First-principles data

Compound	Space group	Case	Method	Remark	Result	experimental value
Zn4SiIBr3	P-43m, no. 215	-	LDA	-	V/N 27 A^3/atom	-
Mg4Zn3O7	Cm	-1.5% uniaxial strain along [001]	PBEsol	doubtful	directionally averaged hole effective mass (harmonic mean) 1.361 mₑ	-
Ag2AlGaSe4	I-42m, no. 121	-	r2SCAN	doubtful: it includes the strain energy of another functional's geometry	ΔE relative to the I-4 configuration 35.95 meV per atom	-
CsRbClI	R3m, no. 160	-	PBE	doubtful	directionally averaged hole effective mass (harmonic mean) 1.865 mₑ	-
Zn3S2Te	P3m1	-	SevenNet-0 (machine-learned potential)	without LO-TO splitting	highest optical phonon frequency at Γ 282 cm⁻¹	-
Sc2H3P3O9	P6_3/m, no. 176	+1.5% biaxial strain in the (0001) plane	r2SCAN	-	V/N 14 A^3/atom	unstrained Sc2H3P3O9 (P63/m): volume = 13.52 Å³/atom (293 K, diffraction)
Mo4InSe8	F-43m, no. 216	-	PBEsol	-	magnetic moment 0.1 μB/atom	-
Ce2HfO6	Immm, no. 71	+2% uniaxial strain along [100]	PET-OMat-S (machine-learned potential)	-	V/N 13 A^3/atom	-
ordered Mo0.25W0.75S2	R3m, no. 160	-1.5% biaxial strain in the (0001) plane	LDA	-	E_strain 7.740 meV per atom; average in-plane normal stress (+ tensile, − compressive) -5.021 GPa	-
zinc(II) selenide	P6_3mc, no. 186	on the lattice of ZnS	PBE+D3(BJ)	without LO-TO splitting	highest optical phonon frequency at Γ 283 cm⁻¹	unstrained ZnSe (zinc blende, F-43m): highest zone-centre phonon = 205 cm⁻¹ (powder, 300 K, Raman scattering)
HfZr2O6	C2, no. 5	-2.4% uniaxial strain along [100]	r2SCAN+rVV10	-	average electron effective mass 0.62 mₑ	-
ordered Mg0.5Zn0.5Se	R3m, no. 160	+3% uniaxial strain along [0001]	PBE	-	E_strain 5.227 meV per atom; applied uniaxial stress (σ > 0 for tension) 2.242 GPa	-